{"compound": "Sn₂Zn₂Eu", "space_group": "P4/nmm, No. 129", "method": "PBE+U", "unit-cell edge length a [Å]": 4.684, "length of lattice vector c [Å]": 11.34, "observed": "a = 4.528, c = 11.37 Å (X-ray diffraction)"}
{"compound": "Sn₆Cu₂Pd₃Co", "space_group": "P-3m1, No. 164", "system": "ε_[0001] = -3%, uniaxial", "method": "DFT-PBEsol", "unit-cell edge length a [Å]": 4.091, "length of lattice vector c [Å]": 15.30, "ρ [g/cm³]": 9.121, "mean nearest-neighbour distance [Å]": 2.581, "minimum first-shell coordination distance d_min of Co [Å]": 2.399, "longest center-to-vertex distance in the Co coordination polyhedron [Å]": 2.603}
{"compound": "θ-Ni₂Si", "method": "DFT-r2SCAN", "unit-cell edge length a [Å]": 3.872, "length of lattice vector c [Å]": 4.923, "ρ [g/cm³]": 7.559, "mean nearest-neighbour distance [Å]": 2.311, "observed": "a = 3.805, c = 4.89 Å (Ni2In type, high-temperature θ form), density 7.88 g/cm³ (θ, hexagonal, X-ray)"}
{"compound": "VMoTa₂C₄", "space_group": "R-3m, No. 166", "system": "(0001) biaxial strain, ε = +0.5%", "method": "DFT-PBEsol", "unit-cell edge length a [Å]": 3.100, "length of lattice vector c [Å]": 29.75, "ρ [g/cm³]": 11.21, "mean nearest-neighbour distance [Å]": 2.166, "minimum first-shell coordination distance d_min of C [Å]": 2.131, "longest center-to-vertex distance in the C coordination polyhedron [Å]": 2.206}
{"compound": "SnO₂", "space_group": "P6₃mc, No. 186", "system": "(0001) biaxial strain, ε = +1.5%", "method": "PBE+D3(BJ)", "unit-cell edge length a [Å]": 3.280, "length of lattice vector c [Å]": 8.608, "ρ [g/cm³]": 6.240, "mean nearest-neighbour distance [Å]": 2.130, "minimum first-shell coordination distance d_min of Sn [Å]": 2.128, "longest center-to-vertex distance in the Sn coordination polyhedron [Å]": 2.136, "observed": "unstrained SnO2 (rutile, P42/mnm): density 6.85 g/cm³"}
{"compound": "WGeO₄", "space_group": "F-43m, No. 216", "system": "at a pressure of 1.5 GPa", "method": "DFT-PBEsol", "unit-cell edge length a [Å]": 8.943, "ρ [g/cm³]": 2.976, "mean nearest-neighbour distance [Å]": 1.827, "⟨d⟩ from the Ge site to its 4 NNs [Å]": 2.099}
{"compound": "rutile TiO₂", "space_group": "P4₂/mnm, No. 136", "system": "at a pressure of 5 GPa", "method": "DFT-PBE", "unit-cell edge length a [Å]": 4.602, "length of lattice vector c [Å]": 2.955, "ρ [g/cm³]": 4.237, "mean nearest-neighbour distance [Å]": 1.952, "minimum first-shell coordination distance d_min of O [Å]": 1.952, "longest center-to-vertex distance in the O coordination polyhedron [Å]": 1.980, "observed": "TiO2 (P42/mnm) at ambient pressure: a = 4.59, c = 2.96 Å (powder, X-ray diffraction); TiO2 (rutile, P42/mnm) at ambient pressure: density 4.23 g/cm³"}
{"compound": "ZrNb5N6", "space_group": "Cmmm", "method": "DFT-r2SCAN", "unit-cell edge length a [Å]": 4.419, "unit cell dimension b [Å]": 13.40, "length of lattice vector c [Å]": 4.449, "ρ [g/cm³]": 8.066, "mean nearest-neighbour distance [Å]": 2.188, "minimum first-shell coordination distance d_min of N [Å]": 2.161}